First-principles data

r2SCAN+rVV10 run on LaAsO (P21/m) finished: volume = 22 Å³ per atom
r2SCAN+D4 run on HAsO2 (Pc) finished: volume = 13 Å³ per atom
r²SCAN run on Li2SrSiS4 (I-42m) finished: volume = 20 Å³ per atom
HSE06 run on Ca5Sb2O2 (I4/mmm) finished: volume = 24 Å³ per atom
r²SCAN run on PrIr2B2 (Fddd) finished: volume = 15 Å³ per atom
BEEF-vdW run on Ti2W (I4/mmm) finished: volume = 17 Å³ per atom
r²SCAN run on MgCu2CdSb2 (P-4m2) finished: volume = 20 Å³ per atom
GGA-PBEsol run on Mg3Hf2Zr (P-3m1) finished: volume = 22 Å³ per atom
r2SCAN+rVV10 run on GaGeSe (P63mc) finished: volume = 24 Å³ per atom
r²SCAN run on AlB2P3O12 (C2) finished: volume = 10 Å³ per atom
r²SCAN run on LaAuO2 (R-3m) finished: volume = 20 Å³ per atom
r2SCAN+rVV10 run on TlAgCdSe2 (P63mc) finished: volume = 27 Å³ per atom
r²SCAN run on ThRuBN (P4/nmm) finished: volume = 14 Å³ per atom
r2SCAN+rVV10 run on Cs2LaLuS4 (P-3m1) finished: volume = 30 Å³ per atom
r2SCAN+rVV10 run on KLi2ZrP2 (P-3m1) finished: volume = 23 Å³ per atom
GGA-PBEsol run on NaHg2 (P6/mmm) finished: volume = 23 Å³ per atom [measured: volume 23.58 Å³/atom (diffraction)]
r²SCAN run on KAlMo2O8 (P-3m1) finished: volume = 16 Å³ per atom
r2SCAN+U run on WO2 (P63/mmc) finished: volume = 12 Å³ per atom [measured: WO2 (P21/c): volume 11.09 Å³/atom (diffraction)]
r2SCAN+rVV10 run on ZnSiSb2 (I-42d) finished: volume = 27 Å³ per atom
r²SCAN run on CaCu5-type SrCu5 finished: volume = 16 Å³ per atom [measured: volume 16.21 Å³/atom (diffraction)]
r2SCAN+rVV10 run on Mg3Si6P8 (P4332) finished: volume = 21 Å³ per atom
r2SCAN+rVV10 run on Cs2W2O7 (R-3m) finished: volume = 28 Å³ per atom
r²SCAN run on Rb2GeO3 (Cmc21) finished: volume = 20 Å³ per atom [measured: Rb2GeO3 (P21/c): volume 19.72 Å³/atom (diffraction)]
GGA-PBEsol run on CaLuAgS3 (C2/m) finished: volume = 21 Å³ per atom
r²SCAN run on Ba2Cd2P (R-3m) finished: volume = 34 Å³ per atom
HSE06+D3 run on InSeCl (Cm) finished: volume = 25 Å³ per atom
r²SCAN run on TiVGaC (P-6m2) finished: volume = 13 Å³ per atom
r²SCAN run on AuThN (P4/nmm) finished: volume = 21 Å³ per atom
GGA-PBEsol run on RaAu (Pm-3m) finished: volume = 32 Å³ per atom
r²SCAN run on Li3Ga4 (R3m) finished: volume = 16 Å³ per atom
r²SCAN run on ScZrTcPt (F-43m) finished: volume = 17 Å³ per atom
r2SCAN+rVV10 run on CsKTeO3 (P-3m1) finished: volume = 22 Å³ per atom